HSE06 hybrid DFT run on BaLa₂PdO₅ in P4/mbm finished: theoretical band gap = 4.27 eV
r2SCAN meta-GGA run on Cu2B2SeS3 in C2 finished: theoretical band gap = 1.80 eV
HSE06 hybrid DFT run on Cs₂AsCl₅ in I4mm finished: theoretical band gap = 4.08 eV
DD-r2SCANH with spin-orbit coupling run on CaSiSbP in I2₁2₁2₁ finished: theoretical band gap = 1.42 eV
HSE06 hybrid DFT run on BaMg₃GeN₄ in P1̄ finished: theoretical band gap = 3.69 eV
HSE06 hybrid DFT run on Ti₂ON₂ in P1 finished: theoretical band gap = 2.10 eV
HSE06 hybrid DFT run on ZrSbSe in Immm finished: theoretical band gap = 0.00 eV
r2SCAN meta-GGA run on NaPt₃O₆ in Cmmm finished: theoretical band gap = 0.00 eV
HSEsol run on ordered CuIn₀.₀₆₂₅Al₀.₉₃₇₅Se₁.₅S₀.₅ in P1 finished: theoretical band gap = 2.32 eV
DD-r2SCANH with spin-orbit coupling run on Zn5Se4S in I-4 finished: theoretical band gap = 2.95 eV [experimental value: ZnS0.2Se0.8 (P63mc): band gap 2.84 eV (nanostructure, UV-vis absorption edge)]
HSE06 hybrid DFT run on Ca₂BiO₂(AsO₄) in Cmc2₁ finished: theoretical band gap = 4.55 eV
evGW0 run on AgGaTeS in Cc finished: theoretical band gap = 1.88 eV